Calculated properties

When unstrained MgO (Fm-3m) is measured, the band gap is 7.7 eV (approximate). At the revPBE0 level, MgO [P3m1] (+3.6% shear strain between [1-100] and [11-20]) shows a calculated smallest direct gap of 6.031 eV.
In the lab, unstrained GeBi4Te7 (P-3m1) shows a band gap of 0.21 eV (powder, temperature dependence of resistivity in the intrinsic region). At the M06 level, GeBi4Te7 [P-3m1] (-1% biaxial strain in the (0001) plane) shows a calculated smallest direct gap of 1.738 eV.
At the HSE06+D3 level, TeS2 [R-3m] (-3% biaxial strain in the (0001) plane, other dimensions held) shows a calculated smallest direct gap of 1.123 eV, an energy relative to the unstrained cell of 18.73 meV/atom and a mean in-plane stress, positive in tension of -4.223 GPa.
According to LAK, Sn3Si2Ge [Imm2] (-1.5% biaxial strain in the (001) plane, other dimensions held) has a calculated smallest direct gap of 1.244 eV.